Calculated properties

## FeSi-type PtAl, -2.4% uniaxial deformation along [001]
SCAN results
density of electronic states g(E) within roughly 0.2 eV on either side of the Fermi level: 0.180 states/eV per atom

## C6F8O4 [P-1, No. 2], +3% uniaxial deformation along [100]
HSE06+D3 results
maximum first-shell bond length around oxygen: 1.382 Å

## C4H10N4O2 [P2_1/c, No. 14]
OFR2 results
remark: doubtful: it includes the strain energy of another functional's geometry
E_form: -0.23 eV per atom

## Cu4NiAl5 [P4/mmm, No. 123]
GGA-PBEsol results
incompressibility: 140 GPa

## Pd8Mn [I4/mmm, No. 139]
HSE results
density of electronic states g(E) within roughly 0.2 eV on either side of the Fermi level: 0.434 states/eV per atom
spin polarization near EF: -59.34 %
max. atomic spin moment ms: 4.438 Bohr magnetons

## Sr2ZrPd3Sb4 [P-4m2]
optPBE-vdW results
average volume per atom: 25.3 Å^3/atom

## NpAlGa [P6/mmm, No. 191], +3.6% biaxial strain parallel to (0001), zero out-of-plane strain
HISS results
net magnetization: 1.40 μB/atom

## Al5N2As2Sb [Cm]
PET-MAD-S 1.6 (machine-learned potential) results
modulus of rigidity (Hill average): 44.19 GPa
E_VRH: 115.1 GPa
Poisson's ratio (Voigt–Reuss–Hill average): 0.302
longitudinal sound velocity vl (polycrystalline): 6.122 km/s
shear sound speed (polycrystalline): 3.259 km/s
Debye temperature ΘD from the average sound velocity: 418.8 K

## BaAg2SnSe3Te [P1]
MS-B86bl results
electron effective mass: 0.50 mₑ

## Ba2Pt2Pd2As3 [I-4m2, No. 119]
PET-MAD-S 1.6 (machine-learned potential) results
single-crystal elastic constant C44: 34.33 GPa
Poisson's ratio (Voigt–Reuss–Hill average): 0.330
longitudinal sound velocity vl (polycrystalline): 3.855 km/s
shear sound speed (polycrystalline): 1.943 km/s
Debye temperature ΘD from the average sound velocity: 231.3 K

## RuPt2NiAl4 [Cmmm, No. 65], under biaxial strain of +2% in the (010) plane
MS2 results
density of electronic states g(E) within roughly 0.2 eV on either side of the Fermi level: 0.456 states/eV per atom

## HfPdCo [I4mm, No. 107]
GGA-PBEsol results
net magnetization: 0.30 μB/atom

## K2CaHfSe4 [P2/m]
PET-MAD-S 1.6 (machine-learned potential) results
incompressibility: 39 GPa

## KNbN2 [Fd-3m, No. 227], constrained to the KVN2 lattice
r²SCAN results
calculated bandgap energy: 2.60 eV

## Ni2AuZn [P4/mmm, No. 123], at 5 gigapascals
r²SCAN results
net magnetization: 0.17 μB/atom

## LaPdCuLi [R3m, No. 160]
r²SCAN results
calculated bandgap energy: 0.00 eV

## CsScTe2 [Ama2, No. 40], constrained to the CsAlTe2 lattice
TPSS results
calculated minimum direct band gap: 1.473 eV

## perovskite cadmium titanate [Pnma, No. 62]
GW (G₀W₀@HSE06) results
calculated bandgap energy: 3.86 eV
measured: band gap = 2.8 eV (powder, diffuse reflectance)

## C4H12Br4FeAs [F-43m]
DD-RSH-CAM results
net magnetization: 0.23 μB/atom

## YScAl2N4 [I-4m2, No. 119]
r²SCAN results
average volume per atom: 11.0 Å^3/atom

## HfSnSe4 [C2/m, No. 12]
MACE-MPA-0 (machine-learned potential) results
remark: doubtful: it includes the strain energy of another functional's geometry
E_form: -0.80 eV per atom

## W2Co3PtNi2 [Pmm2], -0.75% uniaxial strain along [001]
HSE results
average volume per atom: 11.9 Å^3/atom

## ordered W0.5Mo0.5AsBr [P3m1, No. 156], under biaxial strain of +1% in the (0001) plane
vdW-DF results
harmonic average of the effective mass of holes over crystal directions: 7.135 mₑ

## PdPt4Ni3 [I4/mmm]
GGA-PBEsol results
E_form: -0.06 eV per atom

## Fe2Ni [Immm, No. 71], under biaxial strain of +2% in the (010) plane
BEEF-vdW results
density of electronic states g(E) within roughly 0.2 eV on either side of the Fermi level: 0.816 states/eV per atom
average Fermi velocity: 3.129 10⁵ m/s
spin polarization near EF: -64.69 %
max. atomic spin moment ms: 2.597 Bohr magnetons

## HfO2 (hafnium oxide) [Pbcn, No. 60], -0.75% uniaxial deformation along [001]
SevenNet-0 (machine-learned potential) results
ΔE vs. the undeformed cell: 0.454 meV atom⁻¹
longitudinal stress in uniaxial tension (+) or compression (−): -1.560 GPa

## BaFeCoO6 [P312, No. 149], at 1.5 gigapascals
HSE results
single-crystal elastic constant C44: 37.91 GPa
max. atomic spin moment ms: 2.622 Bohr magnetons
Poisson's ratio (Voigt–Reuss–Hill average): 0.324
longitudinal sound velocity vl (polycrystalline): 5.900 km/s
shear sound speed (polycrystalline): 3.014 km/s
Debye temperature ΘD from the average sound velocity: 427.1 K

## CuCoSnSe4 [Imma, No. 74], under biaxial strain of +1% in the (001) plane
HSEsol results
calculated bandgap energy: 0.73 eV

## ordered Sn0.5Ge0.5 [C2/m, No. 12], under biaxial strain of -3.6% in the (010) plane
revTPSS results
remark: doubtful
average Fermi velocity: 9.596 10⁵ m/s

## HfZrVS6 [R3], on the lattice of HfZrVSe6
PBEsol+DMFT results
largest paramagnetic-state d-shell local moment at long times: 1.094 Bohr magnetons
largest instantaneous d-electron local moment: 1.883 Bohr magnetons
quasiparticle mass renormalisation: 2.086

## ZnCu2Al3 [P4/mmm, No. 123]
GGA-PBEsol results
average volume per atom: 13.9 Å^3/atom

## CdMg5 [P-62m]
PET-MAD-S 1.6 (machine-learned potential) results
modulus of rigidity (Hill average): 20.59 GPa
E_VRH: 52.86 GPa
single-crystal elastic constant C11: 66.56 GPa
single-crystal elastic constant C12: 31.37 GPa
single-crystal elastic constant C13: 24.33 GPa
single-crystal elastic constant C33: 73.73 GPa